Calculated properties

Task: estimate the PBEsol result for magnesium indium carbide (Mg6In2C) (P4/mmm) (remark: without LO-TO splitting).
Answer: highest phonon wavenumber at q = 0 (without LO–TO splitting) 529 cm-1

Task: estimate the rev-vdW-DF2 result for InTaSe4 (P2/c) (-1% uniaxial strain along [100]).
Answer: mean density of states in a window of roughly ±0.4 eV centred on E_F 0.221 states/eV per atom

Q: What does PBEsol give for Si3CO8 (C2)?
A: The unit-cell parameter a is 7.028 angstrom, the b is 11.16 angstrom, the length of lattice vector c is 4.651 angstrom, the ρ is 2.206 g/cm^3, the average nearest-neighbor distance is 1.524 angstrom and the β (conventional cell) is 112.3 °.

Task: estimate the PET-OMat-S (machine-learned potential) result for Zn3Al (Pm-3m).
Answer: average volume per atom 15.4 Å³/atom

Q: What does PBEsol give for ZnGa2STe2Se (P1) (+1.6% biaxial strain in the (100) plane) (remark: doubtful)?
A: The static k value is 12.4.

Experiment gives C2HgN2S2 (C2/m) a volume of 20.12 Å³/atom (diffraction).
Task: estimate the HSE06+D3(BJ) result for C2HgN2S2 (P2_1/c).
Answer: average volume per atom 19.2 Å³/atom

Task: estimate the SCAN result for B2 VRu (Pm-3m).
Answer: mean density of states in a window of roughly ±0.2 eV centred on E_F 1.480 states/eV per atom and ⟨v_F⟩ 3.304 10⁵ m/s

Q: What does HSE06 give for NiPtF6 (R-3) (+1.5% biaxial strain in the (10-10) plane, other dimensions held)?
A: The maximum atom-resolved spin moment is 1.807 Bohr magnetons, the E_strained − E_unstrained is 1.966 meV per atom and the average in-plane stress (tensile positive) is 1.621 GPa.

Q: What does r2SCAN+SOC give for Sc4SnC2Sb (P-6m2)?
A: The ΔE_f is -0.88 eV atom⁻¹.

Measurements on NaSrAlF6 (Pna21) find a volume of 12.72 Å³/atom (diffraction).
Q: What does r2SCAN give for sodium strontium aluminum fluoride (NaSrAlF6) (P312)?
A: The average volume per atom is 13.9 Å³/atom.

Q: What does r2SCAN give for vanadium tantalum carbide (VTaC) (P2_1/m)?
A: The average volume per atom is 12.4 Å³/atom.

Task: estimate the r2SCAN+rVV10 result for Sn2HfSiO6 (R3) (-1% biaxial strain in the (0001) plane) (remark: without LO-TO splitting).
Answer: highest phonon wavenumber at q = 0 (without LO–TO splitting) 728 cm-1

Task: estimate the optB88-vdW result for Pt2Co3 (R-3m) (on the lattice of Pt2Cu3).
Answer: net magnetization 1.17 μB/atom

Q: What does r2SCAN give for Ga3AsSb2 (I-4m2)?
A: The average volume per atom is 26.7 Å³/atom.

Task: estimate the r2SCAN result for Ag2Au intermetallic (Immm).
Answer: average volume per atom 17.3 Å³/atom

Task: estimate the SevenNet-l3i5 (machine-learned potential) result for NbW intermetallic (Cmmm) (at 5 GPa).
Answer: average volume per atom 16.7 Å³/atom

Task: estimate the LDA result for indium aluminum arsenide (In3AlAs4) (Pmm2).
Answer: ΔE_f -0.29 eV atom⁻¹

Q: What does PBEsol give for silver(II) sulfate (AgSO4) (P-1) (+3% biaxial strain in the (010) plane)?
A: The min. optical phonon freq. at Γ (imag. as negative) is 63.30 cm-1.

Task: estimate the PBEsol result for BaScAu2Ga2 (P-3m1).
Answer: single-crystal elastic constant C33 106.5 GPa, single-crystal elastic constant C44 18.52 GPa, Poisson's ratio (Voigt–Reuss–Hill average) 0.310, longitudinal sound speed in the polycrystalline material 3.592 km/s, speed of sound (shear waves, polycrystal) 1.884 km/s and Θ_D (elastic) 222.4 K

Q: What does PET-MAD-S 1.6 (machine-learned potential) give for CsZn4P2As (P4/mmm)?
A: The average volume per atom is 22.0 Å³/atom.

Q: What does PBEsol give for NaSr2LiCl6 (R3) (remark: without LO-TO splitting)?
A: The highest phonon wavenumber at q = 0 (without LO–TO splitting) is 227 cm-1.

Q: What does LDA give for HfCo5 (Cmmm) (remark: doubtful: it includes the strain energy of another functional's geometry)?
A: The ΔE_f is -0.13 eV atom⁻¹.

Q: What does HSE06 give for AlB2-type MgB2 (P6/mmm)?
A: The mean density of states in a window of roughly ±0.2 eV centred on E_F is 0.196 states/eV per atom and the ⟨v_F⟩ is 9.235 10⁵ m/s.

Q: What does PBEsol give for Cs2KInBrCl3 (Pm) (remark: doubtful)?
A: The harmonic mean of the directional hole effective masses is 1.244 m_e.